Simulation summary

We ran WC on CuAu-ordered Ga2PAs (+1% biaxial strain parallel to (001)) and found that its volume is 22.0 Å³ per atom.

We ran DFT-PBEsol on Ba2NiAl (#160) and found that its density is 4.310 g/cm³, its mean distance to the nearest neighbour is 2.904 Å, its lattice constant a is 4.314 Å, its lattice constant c is 25.84 Å and its mean distance from the Ni site to its 3 nearest neighbours is 2.491 Å.

We ran hybrid DFT (HSE06) on K2TaNbO6 (#8) and found that its theoretical smallest direct gap is 3.766 eV.

When Ba2GaSnP (#11) is calculated with SevenNet-0 (machine-learned potential) (remark: without LO-TO splitting), the highest zone-center phonon is 349 cm⁻¹.

We ran rev-vdW-DF2 on FeTe3 (#11) and found that its formation energy is 0.03 eV per atom.

We ran hybrid DFT (HSE06) on AgF2H (#166) (+1% biaxial strain parallel to (0001)) and found that its theoretical band gap is 3.49 eV.

When ZnTlN3O6 (R3) is calculated with DD-RSH-CAM, the theoretical band gap is 5.90 eV.

When InGaO3 (#169) (uniaxially strained by -1% along [0001]) is calculated with DFT-PBEsol, the energy relative to the unstrained cell is 0.415 meV/atom and the uniaxial stress, positive in tension is -0.737 GPa.

We ran MACE-MPA-0 (machine-learned potential) on PuIn3 (#221) (remark: not the ground state) and found that its shear modulus (Hill average) is 34.98 GPa, its Young's modulus (Hill average) is 85.46 GPa, its elastic constant C11 is 87.70 GPa, its elastic constant C12 is 32.86 GPa, its elastic constant C44 is 41.17 GPa and its Poisson's ratio (Hill average) is 0.222.

When ScPb2TaO6 (#87) (at p = 6 GPa) is calculated with hybrid DFT (HSE06), the theoretical band gap is 3.36 eV.

We ran MACE-MPA-0 (machine-learned potential) on Li9Mg2GeO3 (#164) and found that its elastic constant C11 is -44.45 GPa, its elastic constant C12 is 150.0 GPa, its elastic constant C13 is 11.97 GPa, its elastic constant C33 is 90.87 GPa and its elastic constant C44 is 16.93 GPa.

Experiment gives unstrained ZnS (4H, P63mc) a band gap of 3.85 eV. We ran B3PW91 on 4H-ZnS (P63mc) (-3% uniaxial strain along [1-100]) and found that its theoretical smallest direct gap is 3.535 eV.

When Li3TaO4 (alloy, Fm-3m) at ambient pressure is measured, the band gap is 4.65 eV. When Li3TaO4 (Pmn21) (at 2.5 GPa) is calculated with DD-r2SCANH, the theoretical band gap is 6.91 eV.

When MgZn5S3Te3 (P3m1) (-0.75% uniaxial strain along [11-20]) is calculated with DFT (LDA) (remark: doubtful: the gap is so narrow that the bands may be inverted), the electron effective mass is 0.11 electron masses.

When C6H7BrO3 (#1) is calculated with r2SCAN+D3(BJ), the formation energy is -0.27 eV per atom.

When Cd4SnSe5 (I-4) is calculated with MACE-MPA-0 (machine-learned potential) (remark: without LO-TO splitting), the highest zone-center phonon is 159 cm⁻¹.

Measurements on ZrO2 (tetragonal, P42/nmc) find a smallest direct gap of 5.87 eV (film, nanostructure, 5 nm layers in Al2O3 nanolaminate, Al2O3 absorption subtracted, optical transmission and reflection). When tetragonal ZrO2 (shear strain of +1.5% between the [001] and [110] directions) is calculated with MS1, the theoretical smallest direct gap is 4.671 eV.

We ran MACE-MPA-0 (machine-learned potential) on Co4Fe (#166) and found that its shear modulus (Hill average) is 59.10 GPa, its Young's modulus (Hill average) is 157.7 GPa, its elastic constant C11 is 288.3 GPa, its elastic constant C12 is 106.9 GPa, its elastic constant C13 is 78.09 GPa and its elastic constant C33 is 319.9 GPa.

When Fe2Pt5Ni3 (#12) is calculated with DFT (r2SCAN) (remark: doubtful: it includes the strain energy of another functional's geometry), the formation energy is -0.18 eV per atom.

When In3AsS3 (#8) is calculated with v2-sregTM (remark: doubtful), the hole mass (harmonic mean over directions) is 0.719 m_e.

We ran r2SCAN+D3(BJ) on CS2 (#136) (at p = 1.5 GPa) and found that its electron effective mass is 0.94 electron masses.

We ran LDA+SOC on Rb2PdH6 (#225) (-1% biaxial strain parallel to (001)) (remark: doubtful) and found that its hole mass (harmonic mean over directions) is 1.854 m_e.

Measurements on C8H6S2 (P21/c) find a volume of 11.00 Å³/atom (100 K, diffraction). When C8H6S2 (#14) is calculated with r2SCAN+D3(BJ)-ATM, the volume is 11.6 Å³ per atom.

We ran DFT (LDA) on Ge3Bi2Se2Te4 (#160) (remark: doubtful: it includes the strain energy of another functional's geometry) and found that its formation energy is -0.15 eV per atom.